Calculated properties

ZnNi3Ru2 in #123; MS2; D(E) averaged from about 0.4 eV below to about 0.4 eV above EF: 0.953 states/eV per atom
Sn2Si4C5Ge in #6; MS2; D(E) averaged from about 0.4 eV below to about 0.4 eV above EF: 0.088 states/eV per atom
Nb8As3P5 in Cm; r2SCAN+rVV10 (remark: doubtful: the average over energy may be far from the value at the Fermi level itself, and can even change the other way); D(E) averaged from about 0.4 eV below to about 0.4 eV above EF: 0.241 states/eV per atom
PdNi9Al2 in P4/mmm, -2% biaxial strain in the (001) plane; DFT (LDA); D(E) averaged from about 0.4 eV below to about 0.4 eV above EF: 1.177 states/eV per atom; spin polarization near the Fermi level: -26.19 %; largest single-site spin moment (m_max): 0.392 Bohr magnetons
GeSiCSn in #156, under 16 GPa; DFT-PBE; D(E) averaged from about 0.4 eV below to about 0.4 eV above EF: 0.235 states/eV per atom
MoVO5 in #85, +1.2% equibiaxial strain in (001); DFT (LDA); D(E) averaged from about 0.4 eV below to about 0.4 eV above EF: 0.350 states/eV per atom; largest single-site spin moment (m_max): 0.000 Bohr magnetons [measured: unstrained MoVO5 (P4/n): ordered moment 0.41 μB (for V, 2 K, neutron powder diffraction)]
ordered WGe0.5Si1.5 in #12, +1.5% [100] uniaxial strain, lateral dimensions fixed; RPBE; D(E) averaged from about 0.4 eV below to about 0.4 eV above EF: 0.173 states/eV per atom
CoFeO2 in #10, -0.75% equibiaxial strain in (100); DFT-PBEsol (remark: doubtful: the average over energy may be far from the value at the Fermi level itself, and can even change the other way); D(E) averaged from about 0.4 eV below to about 0.4 eV above EF: 0.578 states/eV per atom
Mo5B6 in #65, +3% equibiaxial strain in (001); DFT-PBE (remark: doubtful: the average over energy may be far from the value at the Fermi level itself, and can even change the other way); D(E) averaged from about 0.4 eV below to about 0.4 eV above EF: 0.409 states/eV per atom
Ru2Co3Si10 in #139; WC; D(E) averaged from about 0.4 eV below to about 0.4 eV above EF: 0.435 states/eV per atom
Mo2WTaSi8 in #35, under 6 GPa; DFT-PBEsol; D(E) averaged from about 0.4 eV below to about 0.4 eV above EF: 0.233 states/eV per atom
Ge2SbInTe5 in #156, -1.2% equibiaxial strain in (0001); DFT-PBEsol; D(E) averaged from about 0.4 eV below to about 0.4 eV above EF: 0.277 states/eV per atom
ordered Nb0.5Ta0.5Si in #25, under 2.5 GPa; r2SCAN+SOC; D(E) averaged from about 0.4 eV below to about 0.4 eV above EF: 0.435 states/eV per atom
NbTaV2O8 in #71, +1.6% [001] uniaxial strain, lateral dimensions fixed; DFT-PBE; D(E) averaged from about 0.4 eV below to about 0.4 eV above EF: 0.510 states/eV per atom; spin polarization near the Fermi level: 87.94 %; largest single-site spin moment (m_max): 1.693 Bohr magnetons; strain energy: 2.751 meV per atom; uniaxial tensile stress (negative in compression): 5.294 GPa
Sn3CuZr5 in #193, uniaxially strained by +3% along [0001]; DFT (LDA); D(E) averaged from about 0.4 eV below to about 0.4 eV above EF: 0.839 states/eV per atom
Nb2HfC3 in #12; DFT-PBE; D(E) averaged from about 0.4 eV below to about 0.4 eV above EF: 0.317 states/eV per atom; ΔE relative to the C2/m ordered structure (44% unlike pairs): 3.009 meV per atom